First-principles data

## Ti5VAl2C4 (P3m1)
SevenNet-l3i5 (machine-learned potential) results
remark: without LO-TO splitting
highest phonon wavenumber at q = 0 (without LO–TO splitting): 696 cm-1

## CuHgCa2P2 (P-6m2, hexagonal)
HSE06 results
remark: without LO-TO splitting
highest phonon wavenumber at q = 0 (without LO–TO splitting): 321 cm-1

## ZrMo4N4 (I4/m, tetragonal)
PBEsol results
remark: without LO-TO splitting
highest phonon wavenumber at q = 0 (without LO–TO splitting): 591 cm-1

## Ba2CN2F2 (P-3m1, trigonal)
PBEsol results
remark: without LO-TO splitting
highest phonon wavenumber at q = 0 (without LO–TO splitting): 2088 cm-1

## ZnCdMg2Te4 (P3m1, trigonal)
PET-OMat-S (machine-learned potential) results
remark: without LO-TO splitting
highest phonon wavenumber at q = 0 (without LO–TO splitting): 270 cm-1

## BeMgGe2P4 (I-4, tetragonal)
r2SCAN results
remark: without LO-TO splitting
highest phonon wavenumber at q = 0 (without LO–TO splitting): 521 cm-1

## SrTe (P63/mmc, hexagonal), at 6 GPa
PET-MAD-S 1.6 (machine-learned potential) results
remark: without LO-TO splitting
highest phonon wavenumber at q = 0 (without LO–TO splitting): 188 cm-1

## YCa2S3 (P-3m1, trigonal), +1.5% uniaxial strain along [0001]
PBEsol results
remark: without LO-TO splitting
highest phonon wavenumber at q = 0 (without LO–TO splitting): 305 cm-1

## LuYCs2S4 (P-3m1, trigonal), on the lattice of Cs2LaLuS4
r2SCAN results
remark: without LO-TO splitting
highest phonon wavenumber at q = 0 (without LO–TO splitting): 283 cm-1

## TaAs2 (C2/m)
r2SCAN results
remark: without LO-TO splitting
highest phonon wavenumber at q = 0 (without LO–TO splitting): 275 cm-1
experiment: highest zone-centre phonon 286 cm⁻¹ (by Raman scattering, on a single crystal)

## SnCdPb2Se4 (R3m, rhombohedral), +1.6% uniaxial strain along [0001]
PBEsol results
remark: without LO-TO splitting
highest phonon wavenumber at q = 0 (without LO–TO splitting): 157 cm-1

## AlInBP3 (Cm, monoclinic)
r2SCAN results
remark: without LO-TO splitting
highest phonon wavenumber at q = 0 (without LO–TO splitting): 679 cm-1

## NiV3Ti2 (R-3m, rhombohedral)
HSE06 results
remark: without LO-TO splitting
highest phonon wavenumber at q = 0 (without LO–TO splitting): 365 cm-1

## GaTi2 (P63/mmc, hexagonal)
PET-OMAD-S (machine-learned potential) results
remark: without LO-TO splitting
highest phonon wavenumber at q = 0 (without LO–TO splitting): 288 cm-1

## Sc4ZnP4S (R3m, rhombohedral)
PBEsol results
remark: without LO-TO splitting
highest phonon wavenumber at q = 0 (without LO–TO splitting): 399 cm-1

## O1-NiO2 (P-3m1)
rev-vdW-DF2 results
remark: without LO-TO splitting
highest phonon wavenumber at q = 0 (without LO–TO splitting): 634 cm-1